According to DFT-PBEsol, ordered PbS0.2Se0.8 in I4/mmm has a volume of 28 Å³/atom. Measurements on unstrained Ba3BPO3 (P63/mmc) find a = 5.502, c = 13.506 Å (diffraction). According to DFT-PBEsol, Ba3BPO3 in P63/mmc (under biaxial strain of +2% in the (0001) plane) has a cell parameter a of 5.578 Å, a cell length c of 13.14 Å, a density of 4.706 g/cc, a mean NN distance of 2.135 Å, a shortest Ba nearest-neighbour distance of 2.701 Å and a longest Ba bond length in the first coordination shell of 2.797 Å. At the DFT (r2SCAN) level, Pt3NiAl4 in R3 (under biaxial strain of +1% in the (0001) plane) shows a calculated VBM–CBM gap of 0.0 eV. According to GW (G0W0 from PBE), HfZrO4 in P-4m2 has a calculated minimum direct energy gap of 5.941 eV.